Within HSE, InAl3P2Sb2 (R3m) (+1.5% biaxial strain parallel to (0001)) is found to have a volume per atom of 26.6 Å³/atom. In experiments on Ca3PbO (Pm-3m), the volume is 22.77 Å³/atom (diffraction). antiperovskite Ca3PbO was studied in MACE-MPA-0 (machine-learned potential), where its volume per atom equals 23.6 Å³/atom.